InTe in P63/mmc (-2.4% biaxial strain in the (0001) plane) was studied in PBE+D3(BJ), where its volume equals 34.1 Å³/atom. As measured, unstrained InTe (Fm-3m) has a volume of 29.22 Å³/atom (diffraction).

BaPbTi2O6 in Pmm2 (-0.8% biaxial strain parallel to (010)) was studied in DFT (PBE) (remark: doubtful: it relaxed to a cell whose proportions differ from the given one's by over 8%), where its electron effective mass equals 0.83 m_e.

TiTaSiGe in Pmmm (-3% equibiaxial strain in (010), other strain components zero) was studied in WC, where its density of states within about 0.2 eV of the Fermi level equals 0.427 states/eV per atom, its energy relative to the unstrained cell equals 43.12 meV/atom and its mean in-plane stress, positive in tension equals -16.00 GPa.

Within PBEsol+D3, B1 CsF (+2% biaxial strain parallel to (001)) (remark: without LO-TO splitting) is found to have a highest zone-center phonon of 142 cm-1. As measured, CsF (Fm-3m) has a highest zone-centre phonon of 127 cm⁻¹ (film, far-infrared transmission).

ReTe2 in P63/mmc was studied in DFT (PBE) (remark: doubtful: it includes the strain energy of another functional's geometry), where its formation energy equals 0.29 eV/atom.

In2S3 in R-3m was studied in r2SCAN+rVV10, where its volume equals 22.4 Å³/atom. In experiments on In2S3 (R-3c), the volume is 21.83 Å³/atom (diffraction).

PbSnF4 in P21 was studied in DFT (PBE), where its calculated smallest direct gap equals 3.599 eV. Experimentally, PbSnF4 (fluorite, Fm-3m) has a band gap of 3.5 eV (quenched to room temperature).

InAlP2 in P-4m2 was studied in PBE+D3(BJ), where its calculated band gap equals 1.62 eV. When Al0.5In0.5P (alloy, F-43m) is measured, the smallest direct gap is 2.61 eV (film, 6e+17 carriers per cm³, p-type cladding layer in laser structure, photoreflectance).

Within hybrid DFT (HSE06), NiHgF3 in Pm-3m (magnetic ordering: ferromagnetic) is found to have a magnetic moment of 0.54 μB/atom.

Hf2Sn3O10 in Cmmm was studied in DFT (PBE), where its lowest optical phonon at the zone centre (negative if imaginary) equals 59.51 cm⁻¹.

Within PET-OMat-S (machine-learned potential), Na4H3F in Pm-3m (uniaxially strained by -0.5% along [110]) is found to have a volume of 13.7 Å³/atom.

Within DFT (r2SCAN), Ru2FePb in Fm-3m is found to have a volume of 15.5 Å³/atom.

GeSi5N8 in Pm (-3% biaxial strain parallel to (001)) was studied in PET-MAD-S 1.6 (machine-learned potential), where its energy relative to the unstrained cell equals 27.83 meV/atom and its mean in-plane stress, positive in tension equals -14.45 GPa.

Ga5Al3N8 in Cm (+1.2% biaxial strain parallel to (001)) was studied in HSE06@PBE, where its calculated band gap equals 3.64 eV.

RuNiAl2 in P4/mmm (-1.5% uniaxial strain along [100]) was studied in WC, where its density of states within about 0.2 eV of the Fermi level equals 0.361 states/eV per atom, its mean Fermi velocity equals 5.232 10⁵ m/s, its energy relative to the unstrained cell equals 1.923 meV/atom and its uniaxial stress, positive in tension equals -3.450 GPa.

Within PET-MAD-S 1.6 (machine-learned potential), ZrTiSi4 in Amm2 (+3% biaxial strain parallel to (001)) is found to have an energy relative to the unstrained cell of 24.02 meV/atom and a mean in-plane stress, positive in tension of 7.866 GPa.

stishovite (SiO2) in P42/mnm (at 6 GPa) was studied in vdW-DF-cx (remark: doubtful: it includes the strain energy of another functional's geometry), where its enthalpy relative to the I4/mmm structure equals -545.4 meV/atom.

Within mBJ, HgZn5Se6 in Pm is found to have a hole mass (harmonic mean over directions) of 0.453 m_e.

Within SCAN, SnSiC2 in P63mc (under uniaxial strain of -1.5% in the [0001] direction, other dimensions fixed) (remark: doubtful: it includes the strain energy of another functional's geometry) is found to have an energy relative to the unstrained cell of -0.601 meV/atom.

Within rSCAN, SiGeC14 in Imm2 is found to have a calculated band gap of 1.77 eV.

Within DFT (PBEsol), Zr4TiN5 in R-3m (+0.5% biaxial strain parallel to (0001)) is found to have a strain normal to the (0001) plane of -0.395 %.

LiTaO3 in R-3c was studied in DFT (PBEsol), where its formation energy equals -2.75 eV/atom. Measurements on LiTaO3 (hexagonal, R3c) find a formation enthalpy of -1419.2 kJ/mol (298 K).

Within DFT (PBEsol), Sc2In2AlN5 in C2/m is found to have a calculated band gap of 1.49 eV.

GaAl2PAs2 in Cm was studied in PET-OMat-S (machine-learned potential) (remark: without LO-TO splitting), where its highest zone-center phonon equals 407 cm-1.

Within DFT (PBEsol), FeCoPdNi in Pmmm is found to have a magnetic moment of 1.38 μB/atom. Measurements on FeCoPdNi (alloy, Fm-3m) find a saturation moment per atom of 1.453 μB (50 K, isothermal magnetization).

NiN6H12O4 in C2/m (uniaxially strained by +1.2% along [010]) was studied in r2SCAN+rVV10, where its longest distance from H to its first shell of neighbours equals 1.022 Å and its mean transverse strain equals -0.393 %.

NaSbF6 in Fm-3m (uniaxially strained by +0.8% along [110]) was studied in DFT (PBEsol) (remark: doubtful), where its hole mass (harmonic mean over directions) equals 5.321 m_e.

Within SevenNet-0+D3(BJ) (machine-learned potential), NaMgAs in P4/nmm (+1.2% biaxial strain parallel to (001)) is found to have a volume of 22.2 Å³/atom. Experimentally, unstrained NaMgAs (P4/nmm) has a volume of 23.26 Å³/atom (diffraction).

HfSnS4 in P-3m1 (uniaxially strained by -0.5% along [11-20]) was studied in PBE+D3(BJ), where its volume equals 22.1 Å³/atom.

Within Stillinger-Weber (force field), Cd6HgTe7 in R3m (uniaxially strained by -1.5% along [0001]) is found to have a volume of 33.7 Å³/atom.

Within GFN1-xTB (tight binding), NbMoS2Se2 in Pm is found to have a lowest optical phonon at the zone centre (negative if imaginary) of 104.8 cm⁻¹.

Within DFT (PBEsol), Au4InSb in F-43m is found to have a formation energy of 0.00 eV/atom.